DFT results

HSE06 run on Nb₅Ni(100) surface in Cmmm, slab thickness = 9.1 Å finished: calculated energy band gap = 0.00 eV
LDA run on Ti₃Co₄Ag in C2/m finished: calculated energy band gap = 0.00 eV
HISS+SOC run on InGaAlTe4 in I-4 finished: calculated energy band gap = 0.00 eV
HSE06 run on Ti₂CrIr in P4/mmm finished: calculated energy band gap = 0.00 eV
rev-vdW-DF2 run on LiC₁₂ in P6/mmm, ultrathin sheet, 2 ML finished: calculated energy band gap = 0.00 eV; vs experiment: bulk LiC12 (P6/mmm): band gap = 0 eV (a metal, no gap)
HSE06 run on Au₂Cu₃InSn₆(101̄0) surface in P3̄m1, slab thickness = 3.7 Å finished: calculated energy band gap = 0.00 eV
HSE06 run on Y3Sc2SiTe5 in C2/m finished: calculated energy band gap = 0.00 eV
PBEsol run on Sr6AlSb2 in P-62m, (10-10) surface, 22.4 Å film finished: calculated energy band gap = 0.00 eV
WC run on BaSr₂La₄O₉ in R3 finished: calculated energy band gap = 3.12 eV
GW (G0W0@PBEsol) run on MgCdSeTe in R3m finished: calculated energy band gap = 1.83 eV
HSE06 run on Pd2Ga2Al in P-3m1, (0001) surface, 10.3 Å film finished: calculated energy band gap = 0.00 eV
HSE06 run on ZrAu₂Ga(110) surface in Fm3̄m, slab thickness = 9.3 Å finished: calculated energy band gap = 0.00 eV
HSE06 run on ordered W₁.₅Mo₁.₅Al in R32 finished: calculated energy band gap = 0.00 eV
HSE06 run on Ag₂In₅Sn(010) surface in Cm, slab thickness = 6.4 Å finished: calculated energy band gap = 0.00 eV
HSE06 run on Mn₃Al₂B₂ in Cmmm finished: calculated energy band gap = 0.00 eV
LDA run on Zr₂CoGa₃, (101̄0)-oriented film, ~9 Å thick, indexed on the ordered crystal's axes, outermost Ga replaced by Al finished: calculated energy band gap = 0.00 eV
LDA run on ordered Sn₀.₂₅Si₀.₇₅(100) surface in Pmmn, 8.1 Å slab, dangling bonds saturated with H finished: calculated energy band gap = 1.28 eV
TPSS run on La₄B₂O₂N₃ in Cm finished: calculated energy band gap = 0.00 eV
r2SCAN+SOC run on Sc₃Pt₂Al(100) surface in Immm, slab thickness = 5.3 Å finished: calculated energy band gap = 0.00 eV
HSE03 run on Ag₂PbBr₄(110) surface in C2/m, slab thickness = 12.7 Å finished: calculated energy band gap = 3.40 eV
HISS run on FrLiZnPo₂ in I4̄m2 finished: calculated energy band gap = 1.53 eV
OFR2 run on InGaSTe in P-3m1, sheet, 3 layers (remark: doubtful: the gap is so narrow that the bands may be crossed or inverted) finished: calculated energy band gap = 0.07 eV
v2-sregTM run on PdNiCu₂(112̄0) surface in R3̄m, slab thickness = 6.5 Å finished: calculated energy band gap = 0.00 eV
HSE12s run on ScZrFeSi₂ in C2/m finished: calculated energy band gap = 0.00 eV
HSE06@PBE run on scheelite-type calcium molybdate finished: calculated energy band gap = 5.23 eV; vs experiment: band gap = 4.76 eV (single crystal, optical absorption edge)
N12 run on ScHfCu in P4/nmm finished: calculated energy band gap = 0.00 eV
HSE06 run on Ca₂PN₃(001) surface in Cmce, slab thickness = 11.2 Å finished: calculated energy band gap = 3.45 eV
HSE06 run on V₄Al₅ in I4/mmm finished: calculated energy band gap = 0.00 eV
HSE06 run on calcium ruthenium trioxide (CaRuO₃), (001)-oriented film, approximately 8 Å thick finished: calculated energy band gap = 0.00 eV
rev-vdW-DF2 run on TeAsCl in Cmc2₁ finished: calculated energy band gap = 1.21 eV
DD-PBE0 run on Mg5STe2Se2 in Cm finished: calculated energy band gap = 3.22 eV
N12 run on Y₂ScAlO₆(112̄0) surface in R3̄, slab thickness = 8.2 Å finished: calculated energy band gap = 3.70 eV